formula & symmetry & system & theory & remark & result & observed \\
\hline
Na3HF2 & P-3m1 & - & PBEsol & - & effective mass of electrons 0.54 m_0 & - \\
Al$_4$AsInSb$_4$ & R3m & - & LDA & - & E$_f$ -0.15 eV/atom & - \\
CaBi2O6 & P-31m & - & r2SCAN & - & softest optical mode frequency at q = 0 (negative if unstable) 74.30 1/cm & - \\
CoPt$_2$Sn & P4/mmm & - & LDA & not the ground state & mean atomic volume 14.6 Å3/atom & - \\
NiAl2 & P-62m & - & HSE03 & - & mean atomic volume 13.3 Å3/atom & - \\
Hg$_2$SSe$_4$TeZn$_4$ & Cm & - & HSE06 & - & E$_f$ -0.61 eV/atom & - \\
HfN$_3$TaZr & C2/c & - & vdW-DF3-opt2 & - & density of electronic states g(E) within roughly 0.4 eV on either side of the Fermi level 0.357 states/eV per atom & - \\
Ga3Al3N5As & P3m1 & - & WC & - & density of electronic states g(E) within roughly 0.4 eV on either side of the Fermi level 0.129 states/eV per atom & - \\
CuGa$_3$P$_2$Se$_2$ & P$\bar{4}$m2 & - & AM05 & - & mean atomic volume 20.9 Å3/atom & - \\
CHfN$_2$Nb$_2$ & Immm & - & PBEsol & - & E$_f$ -1.22 eV/atom & - \\
Sr2AsI & R-3m & +1.5% uniaxial strain along [1-100] & DD-PBE0+SOC & - & computed smallest direct gap 2.645 eV & - \\
Ag$_3$RbS$_2$ & P$\bar{4}$m2 & at 0.5 GPa & PBEsol & - & mean atomic volume 22.3 Å3/atom & Ag3RbS2 (C2/m) at ambient pressure: volume 23.08 Å³/atom (diffraction) \\
AsIn$_4$Sb$_3$ & Pmm2 & (001) plane strained biaxially by -2% & PBEsol & - & E$_{strain}$ 5.288 meV/atom; mean in-plane stress σ$_∥$ (positive = tensile) -1.313 GPa & - \\
Ir$_2$MoTi$_3$ & Cmmm & (001) plane strained biaxially by +1%, remaining dimensions unchanged & OFR2 & - & density of electronic states g(E) within roughly 0.2 eV on either side of the Fermi level 0.409 states/eV per atom; E$_{strain}$ 4.140 meV/atom; mean in-plane stress σ$_∥$ (positive = tensile) 5.070 GPa & - \\
SSeSr$_2$ & P4/mmm & - & HSE06 & - & computed E$_{gap}$ 3.26 eV & - \\
BaPbSSe & R3m & - & mTASK & - & effective mass of electrons 0.34 m_0 & - \\
CdCuLa$_2$Si$_2$ & P$\bar{6}$m2 & - & PET-OMat-S (machine-learned potential) & - & bulk modulus B$_0$ 72 GPa & - \\
Fe$_3$Mo$_3$Pt$_2$ & R32 & - & r2SCAN & doubtful: it relaxed to a cell whose proportions differ from the given one's by over 8% & density of electronic states g(E) within roughly 0.2 eV on either side of the Fermi level 0.969 states/eV per atom; spin polarization near E$_F$ 0.34 %; maximum spin magnetic moment on a single atom 2.765 μB & - \\
NiTi$_3$ & P4/mmm & - & HSE06 & - & E$_f$ -0.15 eV/atom & - \\
B11 TiAg & P4/nmm & - & r2SCAN & - & mean atomic volume 17.1 Å3/atom & TiAg (P4/mmm): volume 17.17 Å³/atom (diffraction) \\
HfMgZn$_4$ & P6/mmm & - & LDA & - & density of electronic states g(E) within roughly 0.2 eV on either side of the Fermi level 0.289 states/eV per atom & - \\
Al$_2$Bi$_5$Ga$_3$ & C2 & - & PET-OMat-S (machine-learned potential) & - & E$_f$ 0.07 eV/atom & - \\
BaRbSb & P6$_3$/mmc & - & LAK & - & mean atomic volume 42.0 Å3/atom & - \\
CuHfSn & F$\bar{4}$3m & - & HSE06 & - & softest optical mode frequency at q = 0 (negative if unstable) 158.2 1/cm & - \\